- HfNb2N3 (I4/mmm): r2SCAN+SOC density of electronic states g(E) within roughly 0.2 eV on either side of the Fermi level 0.313 states/eV per atom
- orthorhombic Mo<sub>3</sub>TaTi<sub>2</sub> (Cmmm), biaxially strained by +1% in the (001) plane: DFT-PBEsol density of electronic states g(E) within roughly 0.2 eV on either side of the Fermi level 1.045 states/eV per atom, ΔE vs. the undeformed cell 2.335 meV/atom, avg. in-plane stress (+ = tension) 2.581 GPa
- Cr4HfVC4 (C2/m): DFT (LDA) density of electronic states g(E) within roughly 0.2 eV on either side of the Fermi level 0.973 states/eV per atom, maximum spin magnetic moment on a single atom 0.002 μ_B
- trigonal PdMnTe<sub>2</sub> (P-3m1), -1% strain applied along the [0001] axis: DFT-PBE density of electronic states g(E) within roughly 0.2 eV on either side of the Fermi level 0.518 states/eV per atom, spin polarization around the Fermi energy 14.55 %, maximum spin magnetic moment on a single atom 3.422 μ_B
- trigonal BaMn<sub>2</sub>SbBi (P3m1), lattice parameters set to CaMn<sub>2</sub>SbBi values: DFT (r2SCAN) density of electronic states g(E) within roughly 0.2 eV on either side of the Fermi level 0.240 states/eV per atom, maximum spin magnetic moment on a single atom 3.815 μ_B
- rock salt scandium nitride (Fm-3m), lattice parameters set to HfN values: DFT (LDA) density of electronic states g(E) within roughly 0.2 eV on either side of the Fermi level 0.029 states/eV per atom
- WC-type niobium nitride, strained +0.75% in shear between [0001] and [1-100]: DFT-PBEsol density of electronic states g(E) within roughly 0.2 eV on either side of the Fermi level 0.119 states/eV per atom, ΔE vs. the undeformed cell 0.444 meV/atom, shear stress τ 1.781 GPa
- orthorhombic NiPdCoMn (Pmm2): DFT (LDA) density of electronic states g(E) within roughly 0.2 eV on either side of the Fermi level 1.192 states/eV per atom, average electron speed at the Fermi level 2.046 10⁵ m/s, spin polarization around the Fermi energy -16.41 %, maximum spin magnetic moment on a single atom 2.992 μ_B
- rock-salt CrN (Fm-3m): DFT (LDA) (remark: not the ground state) density of electronic states g(E) within roughly 0.2 eV on either side of the Fermi level 0.842 states/eV per atom, average electron speed at the Fermi level 3.465 10⁵ m/s, spin polarization around the Fermi energy 15.43 %, shear modulus (VRH average) 117.2 GPa, Young's modulus (Voigt–Reuss–Hill average) 315.6 GPa, elastic stiffness constant C<sub>11</sub> 653.0 GPa [observed: Young's modulus 400 GPa (298 K); CrN (Fm-3m): C11 540 GPa (film, X-ray diffraction strain analysis of a polycrystalline coating)]
- TiHfCN (R3m), +1.5% uniaxial strain along [0001]: DFT-PBEsol density of electronic states g(E) within roughly 0.2 eV on either side of the Fermi level 0.302 states/eV per atom, average electron speed at the Fermi level 6.648 10⁵ m/s, ΔE vs. the undeformed cell 3.291 meV/atom, tension-positive uniaxial stress 6.466 GPa
- orthorhombic silicon carbide (SiC) (Pmma): rev-vdW-DF2 density of electronic states g(E) within roughly 0.2 eV on either side of the Fermi level 0.122 states/eV per atom
- Ag (Im-3m): DFT-PBE density of electronic states g(E) within roughly 0.2 eV on either side of the Fermi level 0.287 states/eV per atom, average electron speed at the Fermi level 13.73 10⁵ m/s, elastic stiffness constant C<sub>11</sub> 82.75 GPa, elastic stiffness constant C<sub>12</sub> 91.38 GPa, elastic stiffness constant C<sub>44</sub> 53.57 GPa